crystal & space group & method & volume [Å³ per atom] & observed \\
\hline
cubic Cd$_{8}$Te$_{7}$S & #216 & r²SCAN+rVV10 & 33 & - \\
monoclinic Ti$_{4}$NiS$_{8}$ & #12 & r²SCAN & 18 & - \\
β′-lithium nickel phosphate & - & r²SCAN+U & 10 & LiNiPO4 (Pnma): volume 9.81 Å³/atom (diffraction) \\
tetragonal YCa$_{4}$Se$_{5}$ & #139 & r²SCAN & 25 & - \\
orthorhombic Th$_{5}$AsS$_{4}$ & #71 & r²SCAN & 24 & - \\
ilmenite-type MgSnO3 & R-3 & HSE06 & 11 & - \\
SrCu6As4 & I4/mmm & r²SCAN & 17 & - \\
LaPS3 & Pna21 & r²SCAN & 23 & - \\